Formula, Symmetry, System, Functional, Remark, Calculated widest DOS gap near the Fermi level EF [eV], Calculated E_LUMO − E_HOMO [eV], lab value
Hf3S5Se, P3m1, "neutral Se interstitial, 36-atom cell", HSE06@PBE, "doubtful: the cell, or its vacuum, may be too small for this result", 1.439, 1.439, "undoped Hf3S5Se (alloy, P-3m1): band gap = 1.73 eV (300 K, optical absorption edge)"
WSSe, P-6m2, "Bi substituting for Se, 1 in 8", PBE+D3(BJ), "doubtful: the moment doesn't fit the electron count, so bands are partly filled on this k-mesh", 0.285, 0.000, "WSSe (P3m1): optical gap = 1.9 eV (film, 1 layer, 0 K, photoluminescence)"
Ba2OTe, C2/m, "+0.75% biaxial strain in the (11-20) plane, indexed on the ordered cell", HSE, -, 1.732, 1.732, unstrained Ba2OTe (P4/nmm): optical gap = 3.0 eV (approximate value)
gallium selenide (GaSe), P-6m2, -, optB88-vdW, -, 0.666, 0.666, band gap = 2.0 eV (300 K)